{"compound": "Zr4CN3", "space_group": "Pm-3m", "method": "PET-OMAD-S (machine-learned potential)", "isotropic shear modulus μ (Hill approximation) [GPa]": 141.3, "Hill-averaged Young's modulus [GPa]": 352.3, "highest Gamma-point phonon wavenumber of the calculated cell [cm^-1]": 550.6, "formation energy referenced to the Fm-3m phases of ZrC and ZrN [meV atom⁻¹]": -35.24, "VRH Poisson's ratio": 0.246, "longitudinal sound speed in the polycrystalline material [km/s]": 7.616}
{"compound": "ZnCdSeTe", "space_group": "Pmm2", "method": "DFT (PBE)", "theoretical E_gap [eV]": 0.46}
{"compound": "lanthanum lead telluride LaPb3Te4", "space_group": "Pm-3m", "method": "DFT (PBEsol)", "formation energy per atom [eV per atom]": -0.64}
{"compound": "AlGaF6", "space_group": "R-3", "method": "DFT (PBE)", "static relative permittivity": 5.8}
{"compound": "ZnSiN2", "space_group": "P3m1", "method": "PET-OMAD-S+D3(BJ) (machine-learned potential)", "second-order elastic constant C44 [GPa]": 71.07, "VRH Poisson's ratio": 0.287, "longitudinal sound speed in the polycrystalline material [km/s]": 8.033, "transverse acoustic velocity v_T in polycrystalline form [km/s]": 4.387, "Debye temperature from elastic constants [K]": 670.5}
{"compound": "Mg3Sb2", "space_group": "C2/m", "method": "DFT (PBEsol)", "cell length a [Å]": 7.866, "b-axis length [Å]": 4.572, "lattice constant c [Å]": 7.181, "density [g/cc]": 4.070, "avg. NN distance r_NN [Å]": 2.873, "mean separation ⟨d⟩ between antimony and its 7 closest neighbors [Å]": 2.951, "observed": "Mg3Sb2 (P-3m1): density 4.088 g/cm³ (298 K)"}
{"compound": "intermetallic TiCuAl", "space_group": "F-43m", "method": "DFT (PBEsol)", "formation energy per atom [eV per atom]": -0.19}
{"compound": "B1 NaF", "method": "PET-OMAD-S+D3(BJ) (machine-learned potential)", "average volume per atom [Å³/atom]": 12.0, "observed": "volume 12.49 Å³/atom (341 K, diffraction)"}
{"compound": "AlBNSb", "space_group": "R3m", "method": "DFT-LDA", "Debye temperature from elastic constants [K]": 471.4}
{"compound": "Be", "space_group": "P63/mmc", "method": "DFT (PBEsol)", "second-order elastic constant C44 [GPa]": 165.4, "VRH Poisson's ratio": 0.053, "longitudinal sound speed in the polycrystalline material [km/s]": 13.27, "transverse acoustic velocity v_T in polycrystalline form [km/s]": 9.118, "Debye temperature from elastic constants [K]": 1487, "observed": "C44 162.5 GPa (hcp, single crystal), Poisson's ratio 0.05 (isotropic), longitudinal speed of sound 12678 m/s (hcp, polycrystal), transverse speed of sound 8.83 km/s (polycrystal, 300 K), Debye temperature 1440 K (hcp)"}
{"compound": "Si7Ge", "space_group": "P-43m", "method": "DFT (PBEsol)", "compression modulus [GPa]": 91}
{"compound": "potassium lithium telluride KLiTe", "space_group": "P4/nmm", "system": "P = 2 GPa", "method": "DFT (PBEsol)", "average volume per atom [Å³/atom]": 26.7, "observed": "KLiTe (P4/nmm) at ambient pressure: volume 30.12 Å³/atom (diffraction)"}
{"compound": "zinc oxide ZnO", "system": "-2.4% (0001) biaxial strain", "method": "PET-MAD-S 1.6 (machine-learned potential)", "strain energy [meV atom⁻¹]": 9.695, "mean in-plane stress σ_∥ (positive = tensile) [GPa]": -5.507}
{"compound": "2H-SnS2", "system": "-1% (0001) biaxial strain", "method": "B3LYP", "theoretical E_gap [eV]": 2.55, "observed": "unstrained SnS2 (2H polytype, hexagonal layered, P-3m1): band gap 2.25 eV (single crystal, 300 K, FTIR optical absorption)"}
{"compound": "MgHgS2", "space_group": "P-4m2", "system": "+1% biaxial strain in the (001) plane", "method": "GW (G0W0@PBE)", "theoretical minimum direct band gap [eV]": 1.973}
{"compound": "barium copper selenide BaCu2Se2", "space_group": "I4/mmm", "method": "DFT (PBEsol)", "formation energy per atom [eV per atom]": -0.88}
{"compound": "Ga2AlP2Sb", "space_group": "I-4m2", "method": "HSE06@PBE", "theoretical E_gap [eV]": 1.25}
{"compound": "rock salt BaS", "method": "PBE0@PBE", "theoretical E_gap [eV]": 3.73, "observed": "band gap 3.78 eV (rock salt, indirect)"}
{"compound": "hafnium platinum silicide HfPtSi", "space_group": "F-43m", "system": "+1.5% (111) biaxial strain", "method": "DFT (PBEsol)", "compression modulus [GPa]": 161}
{"compound": "alpha-NiS", "space_group": "P63/mmc", "system": "uniaxial strain ∥ [1-100]: -1.6%", "method": "DFT-LDA", "density of electronic states g(E) within roughly 0.2 eV on either side of the Fermi level [states/eV per atom]": 0.590, "strain energy [meV atom⁻¹]": 0.978, "longitudinal stress in uniaxial tension (+) or compression (−) [GPa]": -1.535}
{"compound": "ceria (CeO2)", "space_group": "Fm-3m", "system": "-2% uniaxial strain along [111]", "method": "DFT (PBEsol)", "strain energy [meV atom⁻¹]": 2.894, "longitudinal stress in uniaxial tension (+) or compression (−) [GPa]": -3.417}
{"compound": "half-Heusler MgPdSb", "method": "PET-OMAD-S (machine-learned potential)", "longitudinal sound speed in the polycrystalline material [km/s]": 4.221, "transverse acoustic velocity v_T in polycrystalline form [km/s]": 2.029, "Debye temperature from elastic constants [K]": 248.1, "observed": "Debye temperature 282 K (polycrystal, calorimetric, low-temperature heat capacity)"}
{"compound": "delafossite CuAlO2", "space_group": "R-3m", "system": "at 8 GPa", "method": "DFT (PBEsol)", "n_∞ (orientational average)": 2.401, "optical birefringence (extraordinary minus ordinary)": -0.382}
{"compound": "GeSi3", "space_group": "P3m1", "method": "GFN1-xTB (tight binding)", "average volume per atom [Å³/atom]": 22.6}
{"compound": "hafnium tantalum carbide HfTa3C4", "space_group": "P4/mmm", "system": "at the lattice parameters of HfZr3C4", "method": "r2SCAN meta-GGA", "density of electronic states g(E) within roughly 0.2 eV on either side of the Fermi level [states/eV per atom]": 0.335}
{"compound": "NaInO2", "space_group": "R-3m", "method": "DFT (PBE)", "average volume per atom [Å³/atom]": 13.1}
{"compound": "K4Li4TeS3", "space_group": "I4mm", "method": "PET-OMAD-S (machine-learned potential)", "formation energy per atom [eV per atom]": -1.19}
{"compound": "CrB-type CaSi", "method": "DFT (PBEsol)", "average volume per atom [Å³/atom]": 23.0, "observed": "volume 24.22 Å³/atom (diffraction)"}
{"compound": "rock salt MgS", "method": "HSE06@PBE", "theoretical E_gap [eV]": 3.90}
{"compound": "cadmium telluride CdTe", "system": "-1.5% (110) biaxial strain", "method": "PBEsol+D3", "orientationally averaged effective hole mass (harmonic average) [m_e]": 0.152, "observed": "unstrained CdTe (zincblende, F-43m): hole mass 0.63 m_e (300 K)"}
{"compound": "YLu3Ni4Sb4", "space_group": "P-43m", "method": "DFT (PBEsol)", "formation energy per atom [eV per atom]": -0.91}
{"compound": "C15 ZrW2", "method": "WC", "average volume per atom [Å³/atom]": 18.2, "observed": "volume 18.40 Å³/atom (diffraction)"}